Simulation summary

inverse Heusler Mn2CoSi in F-43m was studied in LDA (remark: doubtful: the average over energy may be far from the value at the Fermi level itself, and can even change the other way), where its spin polarisation near the Fermi level equals 59.84 %.

Within RPBE, the (010) surface of GaNbO4 in Cmmm (10.0 Å film) (remark: doubtful: it includes the strain energy of another functional's geometry) is found to have a surface energy of 0.12 J/m².

O4 Sn1 Zr1 (001) in I4$_1$/amd (3.4 Å slab) was studied in PBEsol, where its surface energy equals 1.44 J/m².

L12 MnNi$_3$ in Pm-3m was studied in PET-OMat-S (machine-learned potential), where its volume equals 11.2 Å³ per atom. Measurements on MnNi3 (Pm-3m) find a volume of 11.60 Å³/atom (diffraction).

A carbon-for-nitrogen substitution (C$_{N}$) (next to 3 V and 3 Zr) in N3 V1 Zr2 in P-3m1 (1 in every 12 substituted) was studied in rev-vdW-DF2 (remark: doubtful: it includes the strain energy of another functional's geometry), where its substitution energy equals 1.26 eV.

Within PBEsol, C1 Si5 Sn2 in P-42m is found to have a formation energy of 0.36 eV per atom.

fcc Cu (001) (16.3 Å slab) was studied in PET-OMat-S (machine-learned potential), where its surface energy equals 1.60 J/m². In the lab, Cu (Fm-3m) shows a mean surface energy of 1.65 J/m² (solid-vapour).

Pd2Au3Cu2Si3 in P2/m was studied in RPBE, where its volume equals 16.4 Å³ per atom.

N substituting for O (site 3 of 3) in SiO2 in Ima2 (4.17% N) was studied in PBEsol, where its net spin moment of the cell equals 1 μB and its largest spin moment on one atom equals 0.500 μB.

The (10-10) surface of In5GaN6 in P31m (15.6 Å film) was studied in optB88-vdW (remark: doubtful: it includes the strain energy of another functional's geometry), where its surface energy equals 1.58 J/m².

Zn substituting for Ga (4-fold site) in Ga2AlInO6 in Cm (1 in 6) was studied in PBE, where its net spin moment of the cell equals 1 μB and its largest spin moment on one atom equals 0.187 μB.

zinc-blende GaP was studied in rSCAN, where its computed widest gap near the Fermi level equals 1.973 eV and its computed gap between filled and empty levels equals 1.973 eV. In the lab, it shows a band gap of 2.2 eV.

Pb2SnSSe2 in P3m1 was studied in PBE, where its formation energy equals -0.51 eV per atom.

O2 Pt1 Rb3 (100) in P4$_2$/mnm (9.7 Å slab) was studied in PBE, where its surface energy equals 0.37 J/m².

Within PET-MAD-S 1.6 (machine-learned potential), MgZnSi2N4 in Pc is found to have a volume of 10.4 Å³ per atom.

Within PBE, a niobium-for-tungsten substitution (Nb$_{W}$) (site 2 of 3) in ordered W$_{0.5}$Mo$_{0.5}$Si$_2$ in P2 (1 in every 6 substituted) is found to have a substitution energy of -0.92 eV.